Compound, Symmetry, Case, Functional, Volume [Å^3/atom], measured
YBO₃, P2₁, -, DFT-r2SCAN, 11, YBO3 (Cmcm): volume 10.89 Å³/atom (diffraction)
TiSe2, R-3c, -, rev-vdW-DF2, 23, TiSe2 (P-3m1): volume 21.60 Å³/atom (diffraction)
Ruddlesden–Popper Sr₂FeO₃F, -, -, r²SCAN+U, 14, volume 13.95 Å³/atom (diffraction)
Sr₃Nb₂As₄, C2/m, -, DFT-r2SCAN, 27, -
Al₃NbO₆, C2/c, spin-paired calculation, DFT-r2SCAN, 10, -
MnScThO₅, Pc, -, r²SCAN+U, 12, -
Rb₆MgSi₈, Pa-3, -, DFT-r2SCAN, 37, -
Sc3Ge, P63/mmc, -, DFT-r2SCAN, 20, -
Bi₂RuO₇, C2/c, -, r²SCAN+rVV10, 16, -
α-NaFeO2-type SrHfN₂, R-3m, -, DFT-r2SCAN, 14, -
LaYIrO₅, C2/m, -, DFT-HSE06, 14, -
TlAgCd₆O₈, Fm-3m, -, DFT-r2SCAN, 13, -
YMgFe₂, R3m, -, DFT-r2SCAN, 19, -
TmFePd₆, Fm-3m, -, DFT-r2SCAN, 16, -
Ti₅BAs₃, P6₃/mcm, -, DFT-r2SCAN, 14, -
Au₂Sc₂SnS₄, Cm, -, r²SCAN+rVV10, 21, -